formula; space group; case; functional; result; experiment
Al₆N₈SiZn; Pm; biaxial ε∥ = +0.75%, (010) plane; PBE; "cell parameter a 5.061 angstrom; lattice parameter b 6.268 angstrom; cell length c 5.426 angstrom; density ρ 3.545 g/cm³; mean nearest-neighbour (NN) spacing 1.851 angstrom; shortest Zn–neighbor distance in the first coordination shell 2.046 angstrom"; -
beta-N₄Sn₃; P6₃/m; [0001] axis strained uniaxially by +0.75%; PBE; "cell parameter a 8.920 angstrom; cell length c 3.498 angstrom; density ρ 5.678 g/cm³; mean nearest-neighbour (NN) spacing 2.054 angstrom; shortest Sn–neighbor distance in the first coordination shell 2.047 angstrom; d_max from Sn to its first coordination shell 2.078 angstrom"; unstrained N4Sn3 (γ, spinel, Fd-3m): density = 7.42 g/cm³
CaPd2Ge2; I4/mmm; +1.5% biaxial strain in the (001) plane; r²SCAN; "cell parameter a 4.353 angstrom; cell length c 10.01 angstrom; density ρ 6.968 g/cm³; mean nearest-neighbour (NN) spacing 2.671 angstrom; shortest Ge–neighbor distance in the first coordination shell 2.509 angstrom; d_max from Ge to its first coordination shell 2.512 angstrom"; unstrained CaPd2Ge2 (ThCr2Si2-type tetragonal, I4/mmm): a = 4.322, c = 9.967 Å (300 K, powder XRD)
ScIn2GaO6; R3; -; PBE; "cell parameter a 5.407 angstrom; cell length c 14.38 angstrom; density ρ 6.026 g/cm³; mean nearest-neighbour (NN) spacing 2.070 angstrom; shortest In–neighbor distance in the first coordination shell 2.128 angstrom; d_max from In to its first coordination shell 2.324 angstrom"; -
MnO₃Zr; R3̄; -; PBEsol; "cell parameter a 5.394 angstrom; cell length c 14.24 angstrom; density ρ 5.391 g/cm³; mean nearest-neighbour (NN) spacing 2.053 angstrom"; -
SnSi5C6; R3; +0.8% biaxial strain in the (0001) plane; PBEsol; "cell parameter a 5.510 angstrom; cell length c 15.50 angstrom; density ρ 4.049 g/cm³; mean nearest-neighbour (NN) spacing 1.915 angstrom; shortest Sn–neighbor distance in the first coordination shell 2.114 angstrom; d_max from Sn to its first coordination shell 2.128 angstrom"; -
Sn2Ge2SeTe3; Pm; -; rev-vdW-DF2; "cell parameter a 4.570 angstrom; lattice parameter b 4.256 angstrom; cell length c 11.92 angstrom; density ρ 6.050 g/cm³; mean nearest-neighbour (NN) spacing 2.757 angstrom; cell angle beta (conventional cell) 90.37 degrees"; -
Ge4Se3Te; Pm; -1% biaxial strain in the (001) plane; r²SCAN+rVV10; "cell parameter a 4.540 angstrom; lattice parameter b 3.851 angstrom; density ρ 5.553 g/cm³; mean nearest-neighbour (NN) spacing 2.571 angstrom; shortest Ge–neighbor distance in the first coordination shell 2.537 angstrom"; -
rock-salt LaN; Fm-3m; -; PBEsol; "cell parameter a 5.251 angstrom; density ρ 7.014 g/cm³; mean nearest-neighbour (NN) spacing 2.626 angstrom; shortest La–neighbor distance in the first coordination shell 2.626 angstrom; d_max from La to its first coordination shell 2.626 angstrom"; a = 5.3 Å (NaCl type), density = 6.73 g/cm³
S₂SnZn; P4mm; at 1 GPa; rev-vdW-DF2; "cell parameter a 4.803 angstrom; cell length c 3.766 angstrom; density ρ 4.744 g/cm³; mean nearest-neighbour (NN) spacing 2.504 angstrom; avg. NN distance at the Zn site (4 neighbors) 2.407 angstrom"; -
Cd₃Pr; R3̄m; biaxial ε∥ = +2%, (0001) plane; PBE; "cell parameter a 5.313 angstrom; cell length c 12.66 angstrom; density ρ 7.697 g/cm³; mean nearest-neighbour (NN) spacing 3.145 angstrom; shortest Cd–neighbor distance in the first coordination shell 3.126 angstrom; d_max from Cd to its first coordination shell 3.257 angstrom"; -
LuNbSe4; P-6m2; -0.5% biaxial strain in the (0001) plane; PBE+D3(BJ); "cell parameter a 3.510 angstrom; cell length c 13.02 angstrom; density ρ 6.979 g/cm³; mean nearest-neighbour (NN) spacing 2.692 angstrom; shortest Nb–neighbor distance in the first coordination shell 2.617 angstrom; d_max from Nb to its first coordination shell 2.617 angstrom"; -